Crystal	Space group	Case	measured	Theory	Remark	Result
TaTiNb2Zn12	I4/mmm	-	-	HSE	-	density of states within about 0.4 eV of the Fermi energy 0.350 states/eV per atom
Se2TaTe2W	P3m1, no. 156	S_Se (site 2 of 4), sublattice concentration 1/12	-	r2SCAN+rVV10	-	density of states within about 0.4 eV of the Fermi energy 0.392 states/eV per atom
SiTe	Cmc2_1, no. 36	2D sheet, 3 monolayers	bulk SiTe (amorphous): optical gap 1.24 eV (mobility edge to mobility edge transition, pump-probe reflectivity)	HISS+SOC	-	calculated VBM–CBM gap 1.32 eV
Ba3O9SrTa2	P-3m1, no. 164	-	-	GGA-PBEsol	-	average electronic part of the relative permittivity 4.460; direction-averaged n(0) 2.112; refractive index difference n_e − n_o -0.077
Al2PbSnTi12	P3m1, no. 156	-	-	GGA-PBEsol	-	cell volume per atom 16.9 Å3/atom
La2Te5	Cmcm, no. 63	neutral V_Te (site 2 of 5), 28-atom simulation cell	-	rVV10	-	density of states within about 0.4 eV of the Fermi energy 0.327 states/eV per atom
(100)-oriented AlGaIn2Te4 surface	I-42m, no. 121	4.1-Å-thick slab	-	N12	doubtful: it includes the strain energy of another functional's geometry	surface formation energy 0.15 J m-2
(010)-oriented Au6RhZr2 surface	C2/m, no. 12	3.8-Å-thick slab	-	GGA-PBEsol	-	density of states within about 0.2 eV of the Fermi energy 0.561 states/eV per atom
Ba2S4Si	P2_1/m, no. 11	neutral V_Ba (8-fold site), 28-atom simulation cell	-	TASK	doubtful: the moment doesn't fit the electron count, so bands are partly filled on this k-mesh	net spin magnetisation per cell 1.339 μ_B; highest spin magnetic moment among all atomic sites 0.200 μ_B
La6GaSb2	P-62m	(10-10) surface, 7.4 Å film	-	SevenNet-l3i5 (machine-learned potential)	-	surface formation energy 0.47 J m-2
V2Mo5	C2/m	(001) surface, 13.6 Å film	-	LDA	-	calculated VBM–CBM gap 0.00 eV
Sr2PtCu3As4	P-4m2	Pb substituting for As (site 2 of 3), 12.5% Pb	-	r²SCAN	-	density of states within about 0.4 eV of the Fermi energy 0.333 states/eV per atom
CuNiSiSr	P-6m2, no. 187	-	-	r2SCAN+rVV10	-	density of states within about 0.4 eV of the Fermi energy 0.461 states/eV per atom
ordered Sn0.75Ge0.25O	P1, no. 1	-	-	r2SCAN+rVV10	-	mean interatomic distance between tin and its 3 nearest neighbouring atoms 2.129 Å
GeIn2SnTe4	P2/m, no. 10	Bi_Te (next to 2 Ge, 3 In and 1 Sn), 6.25% Bi substitution	-	GGA-PBEsol	-	density of states within about 0.4 eV of the Fermi energy 0.416 states/eV per atom
V2Ti2O7	P-1	(010) surface, 15.0 Å film	-	SCAN+rVV10	-	ionization potential (IP) 5.65 eV
GeN2OTi	Cc, no. 9	Al_Ge, sublattice concentration 1/6	-	r²SCAN	-	substitutional energy -1.03 eV
Ag2Co2Cu3	Cm, no. 8	Pb_Ag (next to 4 Ag, 5 Co and 3 Cu), sublattice concentration 1/10	-	HSE	-	density of states within about 0.4 eV of the Fermi energy 0.251 states/eV per atom
Al3CuNi2	P4/mmm, no. 123	Pd_Cu, sublattice concentration 1/4	-	HSE	-	density of states within about 0.4 eV of the Fermi energy 0.229 states/eV per atom
TaVWSi6	Fmm2	(110) surface, 7.9 Å film	-	HSE	-	calculated VBM–CBM gap 0.00 eV
Ge2MnO7Sr2 melilite	-	neutral Ge_Sr, 48-atom simulation cell	undoped Ge2MnO7Sr2 (P-421m): band gap 3.5 eV (powder, diffuse reflectance)	DD-PBE0	-	calculated largest spacing between adjacent energy levels near the Fermi level 4.659 eV; calculated ε(lowest unoccupied) − ε(highest occupied) 4.659 eV; net spin magnetisation per cell 20 μ_B; highest spin magnetic moment among all atomic sites 4.254 μ_B
CdGa4Sb4Se	Cm, no. 8	S_Sb (site 2 of 4), sublattice concentration 1/12	-	GAM	-	substitutional energy 0.08 eV
ordered inverse spinel Mg2O4Ti	-	Pt_Mg (6-fold site), sublattice concentration 1/8	-	GGA-PBEsol	-	substitutional energy 6.72 eV
H6RuSr2	Fm-3m, no. 225	-	-	WC	-	E_form -0.75 eV/atom